Simulation summary

[DFT (r2SCAN)] SiPN3 (Cc, No. 9), temperature: 300: c-axis lattice thermal conductivity at 300 K from the Boltzmann transport equation with r2SCAN = 119.62 W/m·K
[DFT (r2SCAN)] ZrNb2W (Fm-3m, No. 225): calculated bandgap = 0.00 eV
[DFT (r2SCAN)] HoFe2Al (Pmma, No. 51): mass density = 7.42 g/cm3, energy above the convex hull of competing phases = -7 meV atom⁻¹, N(EF) = 0.47 per eV per atom
[hybrid DFT (HSE06)] InGaN2 (P3m1, No. 156): calculated Eg (direct) = 1.45 eV, calculated electronic band gap Eg with SOC included = 1.44 eV, mass density = 6.59 g/cm3, energy above the convex hull of competing phases = 119 meV atom⁻¹ [observed: In0.5Ga0.5N (alloy, wurtzite, P63mc): band gap 1.75 eV (film, 295 K, optical absorption)]